Calculated properties

gamma-Si$_{3}$N$_{4}$ [#227] by MACE-MPA-0 (machine-learned potential) (remark: without LO-TO splitting) → top optical phonon 939 cm⁻¹ [experiment: Si3N4 (P63/m): highest zone-centre phonon = 1047 cm⁻¹ (Raman)]
Ca$_{3}$PbS$_{4}$ [#123], at a pressure of 8 GPa by DFT-r2SCAN (remark: without LO-TO splitting) → top optical phonon 309 cm⁻¹
ordered Ge$_{0.25}$Si$_{0.75}$O$_{2}$ [#10] by PET-OMAD-S (machine-learned potential) (remark: without LO-TO splitting) → top optical phonon 937 cm⁻¹
cubic Th3P4-type Ti$_{3}$N$_{4}$ by DFT-r2SCAN (remark: without LO-TO splitting) → top optical phonon 744 cm⁻¹
gamma-InSe [#160], strained +3% in shear between [1$\bar{1}$00] and [0001] by PBEsol+D3 (remark: without LO-TO splitting) → top optical phonon 234 cm⁻¹ [experiment: unstrained InSe (γ (3R), R3m): highest zone-centre phonon = 225 cm⁻¹ (single crystal, A1 nonpolar mode, Raman scattering)]
HfZrTiTeSe$_{5}$ [#1], constrained to the HfZrTiTeS$_{5}$ lattice by rVV10 (remark: without LO-TO splitting) → top optical phonon 254 cm⁻¹
Ti$_{6}$HfAl [#187] by DFT-r2SCAN (remark: without LO-TO splitting) → top optical phonon 284 cm⁻¹
NiSbO$_{2}$ [#20], +1% uniaxial deformation along [100] by DFT-PBEsol (remark: without LO-TO splitting) → top optical phonon 529 cm⁻¹
GeSSe [Pmn21] by rVV10 (remark: without LO-TO splitting) → top optical phonon 323 cm⁻¹
FeB-type TiSi [#62] by DFT-r2SCAN (remark: without LO-TO splitting) → top optical phonon 465 cm⁻¹
V$_{4}$W [#166], at a pressure of 12 GPa by DFT-PBEsol (remark: without LO-TO splitting) → top optical phonon 294 cm⁻¹
W$_{3}$Te$_{5}$Se [#8] by optB88-vdW (remark: without LO-TO splitting) → top optical phonon 247 cm⁻¹
Ba3MoO6 [C2/m] by DFT-r2SCAN (remark: without LO-TO splitting) → top optical phonon 759 cm⁻¹
Ba4CaS5 [I4/mmm] by PET-OMat-S+D3(BJ) (machine-learned potential) (remark: without LO-TO splitting) → top optical phonon 292 cm⁻¹
wolframite-type GaTaO4 [P2/c], -2.4% biaxial strain in the (001) plane by B3LYP (remark: without LO-TO splitting) → top optical phonon 865 cm⁻¹
In$_{4}$AlNSb$_{4}$ [#160] by DFT-PBEsol (remark: without LO-TO splitting) → top optical phonon 503 cm⁻¹
ordered ZnGeP$_{1.5}$Sb$_{0.5}$ [#5], -3.6% uniaxial deformation along [010] by DFT-r2SCAN (remark: without LO-TO splitting) → top optical phonon 374 cm⁻¹
Bi2CeLi3 [P-3m1, #164] by DFT-PBEsol (remark: without LO-TO splitting) → top optical phonon 368 cm⁻¹
SrLaSi2 [Cmcm] by DFT-HSE06 (remark: without LO-TO splitting) → top optical phonon 358 cm⁻¹
CsSrCO$_{3}$F [#187], (11$\bar{2}$0)-plane biaxial strain: +0.75% by DFT-r2SCAN (remark: without LO-TO splitting) → top optical phonon 1448 cm⁻¹
BClBrI [#11] by DFT (LDA) (remark: without LO-TO splitting) → top optical phonon 883 cm⁻¹
Nb2Au3 [Immm] by DFT-r2SCAN (remark: without LO-TO splitting) → top optical phonon 191 cm⁻¹
RbPBr6 [C2/m], -1.5% biaxial strain in the (001) plane by DFT-HSE06 (remark: without LO-TO splitting) → top optical phonon 381 cm⁻¹
LiAg$_{3}$ZrSe$_{4}$ [#215] by LDA+U (remark: without LO-TO splitting) → top optical phonon 268 cm⁻¹
ZrVSi [#129] by DFT (LDA) (remark: without LO-TO splitting) → top optical phonon 390 cm⁻¹
MgAu$_{2}$Sn [#123] by DFT-PBEsol (remark: without LO-TO splitting) → top optical phonon 208 cm⁻¹
CuAg4In3 [P-6m2] by DFT-PBEsol (remark: without LO-TO splitting) → top optical phonon 205 cm⁻¹
ordered NaSn$_{0.5}$Ge$_{0.5}$Cl$_{3}$ [#146], -1% uniaxial deformation along [1$\bar{1}$00] by DFT-PBEsol (remark: without LO-TO splitting) → top optical phonon 267 cm⁻¹
ZrNb3C3 [R3m], at 4.5 GPa by DFT-r2SCAN (remark: without LO-TO splitting) → top optical phonon 668 cm⁻¹
BaNb$_{2}$O$_{6}$ [#12] by DFT-r2SCAN (remark: without LO-TO splitting) → top optical phonon 850 cm⁻¹
ordered Mg$_{0.2}$Zn$_{0.8}$Te$_{0.8}$S$_{0.2}$ [#82] by DFT-r2SCAN (remark: without LO-TO splitting) → top optical phonon 278 cm⁻¹
SnLaSbO6 [P312, #149] by DFT-PBEsol (remark: without LO-TO splitting) → top optical phonon 647 cm⁻¹